- Heusler Ni2MnSn (space group Fm-3m): AM05 atomic volume 13 Å3/atom [measured: volume = 13.91 Å³/atom (diffraction)]
- HfSi5C6 (space group P3m1, no. 156): PET-OMAD-S+D3(BJ) (machine-learned potential) atomic volume 11 Å3/atom
- LaRhSn (space group P-62m): DFT-PBEsol atomic volume 22 Å3/atom
- InS (space group R3m, no. 160): DFT (LDA) atomic volume 25 Å3/atom [measured: InS (Pnnm): volume = 23.29 Å³/atom (diffraction)]
- Y3Sc2AlN6 (space group P3m1, no. 156), under uniaxial strain of -1.2% in the [11-20] direction: PET-OMat-S (machine-learned potential) atomic volume 13 Å3/atom
- GaAlP2 (space group R3m), +2.4% biaxial strain in the (0001) plane: GFN1-xTB (tight binding) atomic volume 23 Å3/atom
- Li2AuSn (space group F-43m, no. 216), external pressure of 1.5 GPa: PBEsol+D3(BJ) atomic volume 16 Å3/atom [measured: Li2AuSn (F-43m) at ambient pressure: volume = 16.68 Å³/atom (diffraction)]
- Sn3Se2Te (space group P-3m1, no. 164), +1.5% (0001) biaxial strain: DFT-PBE atomic volume 30 Å3/atom